{"formula": "Pu2C3-type diyttrium tricarbide", "case": "(001) plane strained biaxially by +0.75%", "xc": "SevenNet-0 (machine-learned potential)", "atomic volume [A^3/atom]": 14.3}
{"formula": "ZrWMo2N4", "sg": "P2/m", "case": "(010) plane strained biaxially by +1%", "xc": "GGA-PBE", "atomic volume [A^3/atom]": 10.8}
{"formula": "TaNS", "sg": "C2/m", "xc": "GGA-PBEsol", "atomic volume [A^3/atom]": 18.7}
{"formula": "Ge3Si7", "sg": "Imm2", "case": "-1.6% biaxial strain in the (001) plane", "xc": "Tersoff (force field)", "atomic volume [A^3/atom]": 20.4}
{"formula": "α-lithium aluminium oxide", "xc": "PET-OMat-S (machine-learned potential)", "atomic volume [A^3/atom]": 8.3, "measured": "LiAlO2 (P41212): volume 10.52 Å³/atom (diffraction)"}
{"formula": "Si7C", "sg": "P-43m", "case": "(001) plane strained biaxially by -1.5%", "xc": "r²SCAN", "atomic volume [A^3/atom]": 16.9}
{"formula": "hexagonal ZrRuAs", "xc": "MACE-MPA-0 (machine-learned potential)", "atomic volume [A^3/atom]": 16.6}
{"formula": "BaSrZr2O6", "sg": "P4/mmm", "case": "(001) plane strained biaxially by +3%", "xc": "rigid-ion Morse (force field)", "atomic volume [A^3/atom]": 15.3}
{"formula": "InAlSb2", "sg": "R3m", "xc": "PET-MAD-S 1.6+D3(BJ) (machine-learned potential)", "atomic volume [A^3/atom]": 31.6}
{"formula": "MnFeTi2O6", "sg": "R3", "case": "at 4.5 GPa", "xc": "r²SCAN", "atomic volume [A^3/atom]": 10.2}
{"formula": "Sr2VSnS6", "sg": "P-3m1", "xc": "GGA-PBEsol", "atomic volume [A^3/atom]": 22.1}
{"formula": "pyrite-type palladium diantimonide", "xc": "LDA", "atomic volume [A^3/atom]": 22.0, "measured": "volume 22.51 Å³/atom (diffraction)"}
{"formula": "scandium monosilicate (Sc2SiO5)", "sg": "Cmc21", "xc": "MACE-MPA-0 (machine-learned potential)", "atomic volume [A^3/atom]": 11.7}
{"formula": "KTlO2", "sg": "R-3m", "xc": "PBE+D3(BJ)", "atomic volume [A^3/atom]": 16.2}
{"formula": "ScGaAl2N4", "sg": "P3m1", "xc": "LDA", "atomic volume [A^3/atom]": 11.4}
{"formula": "Ge2Al2Te5", "sg": "P-3m1", "xc": "rVV10", "atomic volume [A^3/atom]": 28.3}